optB88-vdW//r2SCAN+rVV10 predicts that the reaction BCl3 → BCl2* + Cl* (opening one of the surface's Si-O bonds) on dried a-SiO2 with strained, exposed Si sites and 1.4 free OH/nm² (supercell area of 1.45 nm²) (remark: r2SCAN+rVV10 missed its lab check on barriers; one patch of a glass that a learned potential made; the slab has a lower form) has an activation barrier (from the adsorbed state) of 0.26 eV and a transition-state energy (relative to the separated reactants) of -0.35 eV.
PBE0-D3(BJ) predicts that gaseous MoO2Cl2(NH2Me) has a dipole moment of 5.59 D, a HOMO energy of -8.65 eV, a calculated HOMO-LUMO gap of 5.39 eV, a zero-point energy of 204.3 kJ/mol, a standard entropy at 298 K of 412 J/(mol K) and a harmonic wavenumber of the strongest infrared band of 1004 cm-1.
r²SCAN gives O_i in a-InGaZnO4 (at a site where it rests at charge 0 as a peroxide ion, with O bonded to Ga at 1.95 Å, In at 2.29 Å, and O bonded to Ga at 1.90 Å, Zn at 1.97 Å) (remark: a learned potential made the glass; not checked against measurements, and a related check on crystals missed; a single hole may be bound too weakly; one site in one model) a transition level below conduction band (0/-1) of 0.32 eV, a transition level below conduction band (-1/-2) of 0.96 eV, a transition level above valence band (0/-1) of 1.07 eV and a transition level above valence band (-1/-2) of 0.43 eV.
PBEsol (partly with r2SCAN force constants) + T-matrix and Boltzmann transport predicts that a Li substitutional on Al in sapphire (aluminum(III) oxide) (-2 charge state, 1 × 10²⁰ defects per cm³, excluding scattering by free carriers, isotropic average) (remark: the same calculation in r2SCAN missed its lab check on dopants that give free carriers; the defect's scattering is probably a little low) has a lattice thermal conductivity at 300 K (free paths limited by boundaries to 20 nm) of 11.3 W/(m K), a lattice thermal conductivity at 300 K (free paths limited by boundaries to 100 nm) of 18.6 W/(m K) and a lattice thermal conductivity at 300 K (free paths limited by boundaries to 1000 nm) of 27.6 W/(m K).
HSE predicts that a Ta interstitial defect in monoclinic hafnium(IV) oxide (space group P2_1/c) (total magnetic moment 1 μB for q = +2 and 0 μB for q = +1) (remark: the host also self-traps holes; such energies were too low in their lab check) has a vertical emission energy if radiative (hole capture at charge +1) of 3.36 eV and a vertical photoionization energy (hole release from charge +2) of 4.86 eV.
ωB97M-V/C-PCM//B3LYP-D4 predicts that the aqueous cleavage of the Si-Ge bond of SiH2(GeH3)-GeH3 (a cluster model of SiGe) by OH⁻ (3 further explicit waters, etchant at 1 mol/L, associative path) (remark: this method missed its lab check; no saddle was found, so a constrained structure stands in for it; in ωB97M-V/SMD it lies below a neighboring minimum, so is no barrier from that side) has a Gibbs energy of the second transition state relative to the separated reactants (Si-Ge breaks, 25 °C) of 20.3 kJ/mol.
GGA-PBEsol gives a 5-atom Ag cluster on bare wurtzite ZnO(10-10) (lowest form found, unreacted with the surface) (remark: the same calculation in r2SCAN+rVV10 missed its lab check) a binding energy per atom against isolated adatoms (positive if bound) of 0.99 eV, an energy to detach one atom as an isolated adatom of 1.25 eV, an energy per atom relative to the bulk metal of 0.91 eV, a binding energy per atom against free atoms (positive if bound) of 2.17 eV and an energy to split into adsorbed clusters of 3 and 2 atoms of 0.86 eV.
r²SCAN gives a normal Si-Si bond with added sulfur near the Si(001)/SiO2 interface in model 2 (located in Si, interface 1 at a distance of 1.9 Å) (remark: one site in one model; shallow levels aren't counted; the passivant doesn't stay bonded at the defect; the defect moves or rebonds away from this site) a stable charge across the gap of Si of 0.00 e.
HSE gives an O vacancy near the interface of amorphous Al2O3 on amorphous InGaZnO4 (6.4 Å into the amorphous InGaZnO4 from interface 1, at a site bonded to 2 In + 2 Zn) (remark: one site in one model; this method missed its lab check) an isotropic In-115 hyperfine coupling of the atom with the most spin (charge state +1) of 2076.7 MHz.
optB88-vdW//r2SCAN+rVV10 gives tricarbonyl(trimethylenemethane)ruthenium adsorbed on a full inhibitor layer of butylamine (bound by BuNH2 → C4H10N* + ½ H2; 2.5 per nm²), less one molecule per cell, on clean Ru(0001) (supercell area of 1.57 nm²) (remark: not checked against measurements) a molecular adsorption energy (negative if bound) of -3.25 eV.
r²SCAN predicts that a defect pair of an O interstitial defect and a F interstitial defect in zinc-blende Si0.5Ge0.5 (an ordered alloy, charge -1, Cs symmetry, local vibrational mode: the 6th highest of 7 found about its light atoms, in a phonon gap) (remark: the defect has a further local mode, which wasn't calculated) has a share of the mode's kinetic energy (on a nearby Ge, the higher in share of 2 such) of 0.22, a share of the mode's kinetic energy (on the defect's F) of 0.20, a share of the mode's kinetic energy (on a nearby Ge, the lower in share of 2 such) of 0.11, a share of the mode's kinetic energy (on the defect's O) of 0.04, a share of the mode's kinetic energy (on a Ge 1.81 Å from the defect's O) of 0.04 and a share of the mode's kinetic energy (on a Si 1.63 Å from the defect's O) of 0.03.
rev-vdW-DF2 gives L12 Pt3Zn a volume of 15 Å³/atom. In experiments on it, the volume is 14.75 Å³/atom (diffraction).
LAK + Boltzmann transport with a constant mean free path predicts that La3Sb5Zr (space group P6_3/mcm) (at the r2SCAN equilibrium geometry) (remark: the same calculation in r2SCAN missed its lab check; without dispersion, so weakly bound layers or chains may lie too far apart; may not be converged; so anisotropic that a polycrystal's value can lie far from the mean) has an ordinary weak-field Hall coefficient at 295 K (negative if electron-like) (field along a) of 12.1 ×10⁻¹⁰ m³/C, an ordinary weak-field Hall coefficient at 295 K (negative if electron-like) (field along c) of -2.79 ×10⁻¹⁰ m³/C and an ordinary weak-field Hall coefficient at 295 K (negative if electron-like) (averaged over directions) of 7.14 ×10⁻¹⁰ m³/C.
DFT-LDA gives Si-substituted anatase TiO2 (1 Si on Ti sites per 8 formula units) ((101) film at +2% biaxial strain, space group Cm, the ideal anatase cell's axes, single domain at 0 K and fixed strain) (remark: the same calculation in r2SCAN+rVV10 missed its lab check) a mean static permittivity of 39.2, a static permittivity normal to the film of 32.3, a static permittivity along a of 35.0, a static permittivity along b of 58.1 and a static permittivity along c of 24.5.
ωB97M-V//ωB97X-D3(BJ) predicts that the gas-phase dissociation SnHEt3⁻ → SnHEt2 + C2H5⁻ (remark: not checked against measurements; the ion is at best metastable) has a dissociation energy at 0 K of 2.30 eV.
HSE06 band edges on the r2SCAN+rVV10 line-up gives the short-circuited TiN(111)/Pca2_1-Hf0.5Zr0.5O2(001)/TiN(111) heterostructure with each electrode terminated by its Ti plane (abrupt-interface monodomain model, ordered alloy 8 cation planes thick, TiN (rock salt) epitaxially strained to the film, P vs. cubic fluorite, added O coverage of 1/6 per outermost cation at the upper interface, P toward the lower interface) (remark: this method missed its lab check; the film became distorted at an interface) an electron barrier (interface that the polarization points away from) of 1.22 eV, an electron barrier (interface that the polarization points toward) of 0.95 eV, a hole barrier (interface that the polarization points away from) of 4.52 eV and a hole barrier (interface that the polarization points toward) of 4.80 eV.
B2GP-PLYP-D3(BJ)//ωB97X-D3(BJ) gives the dissociative attachment process e + TaCl2Br3 → Cl⁻ + TaClBr3 in the gas phase (remark: not checked against measurements) a thermochemical threshold energy at 0 K of 0.16 eV.
r²SCAN predicts that a N3≡Si• dangling bond near the Si3N4/GaN polar-face interfaces (5.1 Å into the amorphous Si3N4 from interface 2, the N face, (000-1), of GaN against Si3N4, total charge 0, reaction: Si-H + H′2 → Si-H′ + HH′) (remark: one path at one site in one model; a route with other bond changes is lower; only H's modes are counted; not checked against measurements) has a zero-point correction to the forward barrier (with hydrogen) of -0.095 eV, a zero-point correction to the forward barrier (with deuterium) of -0.067 eV, a zero-point correction to the reverse barrier (with hydrogen) of -0.095 eV, a zero-point correction to the reverse barrier (with deuterium) of -0.067 eV, a zero-point correction to the reaction energy (with hydrogen) of -0.001 eV and a zero-point correction to the reaction energy (with deuterium) of 0.000 eV.
HSE predicts that V_O defect in the interface region of a-HfO2 on a-Al2O3 (0.9 Å into the amorphous Al2O3 from interface 1, total charge 0, reaction: the O vacancy + H2 → 2 H on its cations) (remark: one path at one site in one model; the products have a lower arrangement; not checked against measurements) has a reverse barrier of 1.27 eV and a reaction energy (final less initial state) of -1.03 eV.
CCSD(T)//PBE0-D3(BJ) gives the gas-phase reaction [ZnCl(NEtMe)]2 → 2 ZnCl(NEtMe) (remark: not checked against measurements) a dissociation enthalpy at 298 K of 204.9 kJ/mol.
harmonic transition-state theory on RPBE//rev-vdW-DF2 predicts that Ti(HI)(NH)I2* dissociation into Ti(NH)I2* and HI* on the N/Ti-terminated TiN(100) surface has a log10 of the forward rate constant in s⁻¹ (200 °C) of 13.0, a log10 of the forward rate constant in s⁻¹ (300 °C) of 12.9, a log10 of the forward rate constant in s⁻¹ (400 °C) of 12.8 and a log10 of the backward rate constant in s⁻¹ (300 °C, per site at unit coverages) of 10.9.
r2SCAN+rVV10 predicts that pseudomorphic W on bare cubic TaN(100) (remark: this method missed its lab check on wetting; includes a change of the substrate itself; a soft, vacancy-free slab, unlike the real crystal; the slab's layers can slide, which moves energies by 0.2 eV) has an energy per atom to add monolayer 3 from the unstrained bulk metal of 0.21 eV.
HSE gives a defect pair of the vacancy and Ga on a lattice site in diamond cubic elemental silicon (space group Fd-3m) (charge -1, spin 1, about C3v symmetry, nucleus: Ga with 3 Si at 2.39 Å, part of the defect, 3.73 Å from the atom with the most spin) (remark: the isotropic part lacks core polarization) a principal ⁶⁹Ga hyperfine value (smallest in size) of -10.3 MHz, a principal ⁶⁹Ga hyperfine value (middle in size) of -10.3 MHz and a principal ⁶⁹Ga hyperfine value (largest in size) of -20.5 MHz.
r2SCAN+rVV10 predicts that Sn on Mo's site in free-standing monolayer 2H-MoS2 (remark: such values missed their lab check) has a transition level above valence band (-1/-2) of 1.86 eV, a transition level below conduction band (-1/-2) of -0.09 eV and a transition level relative to the vacuum level (-1/-2) of -4.30 eV.